| Crystal | Symmetry | Case | Method | Remark | Calculated band gap E_g [eV] | experimental value |
|---|---|---|---|---|---|---|
| MnPS3 | C2/m | at the r2SCAN+rVV10 geometry | G₀W₀@HSE06 | - | 3.7 | band gap = 3.0 eV |
| B4C | Cm | - | PBE | - | 2.9 | B4C (rhombohedral, R-3m): band gap = 2.1 eV (298 K, listed as direct) |
| hexagonal CdSe | - | - | B3LYP | - | 1.6 | band gap = 1.7 eV (hexagonal) |
| CeTl2P2S7 | P21/c | - | r2SCAN0 | - | 4.2 | - |
| Al3Sc2Y3O12 | Ia-3d | - | SCAN | - | 4.9 | band gap = 6.0 eV (garnet, 298 K) |
| lacunar spinel V4GaSe8 | F-43m | - | optB88-vdW | - | 0.0 | band gap = 0.17 eV (cubic lacunar spinel, single crystal, 300 K, infrared reflectivity) |
| half-Heusler PtYSb | - | at the r2SCAN geometry | PBE0 | - | 1.4 | band gap = 0.16 eV (high-temperature resistivity) |
| wurtzite MgTe | - | at the r2SCAN+rVV10 geometry | PBEsol-1/2 | - | 4.0 | band gap = 3.49 eV (β, wurtzite, direct) |
| triclinic CuWO4 | P-1 | on the r2SCAN structure | PBE0 | - | 4.3 | band gap = 2.25 eV |
| Ga3Pr3Ge2O10S3 | P-62c | - | HSE06+D3 | 4f levels left out | 4.7 | - |
| Sn2P2S6 | Pc | on the r2SCAN structure | LC-ωPBE | - | 7.3 | - |
| PbLi2GeS4 | I-42m | at the r2SCAN geometry | HSE06 | - | 3.0 | band gap = 2.41 eV (tetragonal) |
| NdN | Fm-3m | at the r2SCAN geometry | mTASK | 4f levels left out | 0.7 | - |
| pyrite-type RuS2 | Pa-3 | - | B3LYP | - | 2.5 | band gap = 1.4 eV |
| Ag2GeS3 | Cmc21 | at the r2SCAN geometry | an optimally tuned hybrid with spin-orbit coupling | - | 1.9 | band gap = 1.98 eV (optical absorption edge) |
| GaBa2Se4 | P21/c | - | B3LYP | - | 2.4 | band gap = 1.63 eV (UV/vis/NIR diffuse reflectance) |
| rhombohedral Bi2Te3 | R-3m | - | PBE+D3 | - | 0.3 | band gap = 0.13 eV (tetradymite-type, 300 K) |
| chalcopyrite LiGaTe2 | I-42d | on the r2SCAN+rVV10 structure | HSE06 | - | 2.5 | band gap = 2.31 eV (chalcopyrite) |
| colquiriite-type AlSrLiF6 | - | - | MS2 | - | 7.9 | optical gap = 10.4 eV (optical absorption edge) |
| cubic VO | - | geometry optimized at the r²SCAN+U level | r2SCAN0 | - | 4.6 | - |
| FeBr2 | P-3m1 | - | rVV10 | - | 0.0 | - |
| MgTa2O6 | P42/mnm | - | PBE0 | - | 5.2 | band gap = 4.28 eV (absorption edge in optical transmission) |
| rock salt SrS | Fm-3m | at the r2SCAN+rVV10 geometry | G₀W₀@r2SCAN, plus r2SCAN's shift by spin-orbit coupling | - | 4.3 | band gap = 4.1 eV |
| wolframite-type MgWO4 | P2/c | - | vdW-DF2 | - | 3.1 | band gap = 4.06 eV (wolframite, direct, optical absorption) |
| Cs2AgVS4 | Fddd | on the r2SCAN+rVV10 structure | B3LYP | - | 2.8 | - |
| pyrite-type SiAs2 | Pa-3 | - | r2SCANh | - | 0.0 | - |
| hexagonal Na3Sb | P63/mmc | on the r2SCAN+rVV10 structure | DD-r2SCANH with spin-orbit coupling | - | 1.3 | band gap = 1.1 eV (hexagonal, n-type photocathode) |
| KBiSe2 | R-3m | - | revTPSS | - | 1.3 | band gap = 1.09 eV (powder, diffuse reflectance) |
| scheelite WSrO4 | I41/a | at the r2SCAN geometry | PBEsol with its own U and V | - | 5.1 | - |
| NaCl-type BaO | - | at the r2SCAN geometry | evGW0 | - | 4.1 | band gap = 4.2 eV (single crystal) |
| wolframite-type WNiO4 | - | geometry optimized at the r²SCAN+U level | CAM-B3LYP | - | 7.0 | band gap = 2.97 eV (wolframite) |
| Zn2CaN2 | P-3m1 | - | r²SCAN | - | 1.1 | band gap = 1.9 eV (crystalline Zn2CaN2, powder, 300 K, optical absorption) |